Fe6SnSi (P4/mmm) by r²SCAN (remark: doubtful: it relaxed to a cell whose proportions differ from the given one's by over 8%) => magnetic moment 1.9 Bohr magnetons per atom
FeTaTe3 (P21/m) by rVV10 => magnetic moment 0.4 Bohr magnetons per atom
DyV2O6 (P-31m) by HISS => magnetic moment 0.4 Bohr magnetons per atom
Mg1 O2 V1 (C2/m, #12), +2% [100] uniaxial strain by HSE => magnetic moment 0.0 Bohr magnetons per atom
hexagonal gadolinium oxide (P-3m1, #164) by mBEEF => magnetic moment 2.8 Bohr magnetons per atom
Mo2Ru3Ni (P-6m2), +6.75% shear strain between [11-20] and [1-100] by DFT-LDA => magnetic moment 0.0 Bohr magnetons per atom
Co1 Fe1 Mn1 Sn1 (Pmmm, #47) by GGA-PBEsol => magnetic moment 1.5 Bohr magnetons per atom [measured: Co1 Fe1 Mn1 Sn1 (F-43m): saturation moment per atom 1.025 μB (5 K, SQUID-VSM magnetometry)]
S2 Te2 Ti1 W1 (P-6m2, #187), +2% [11-20] uniaxial strain by HSEsol (remark: doubtful: the cells may be in different spin or electronic states, so their differences needn't come from the stated change) => magnetic moment 0.0 Bohr magnetons per atom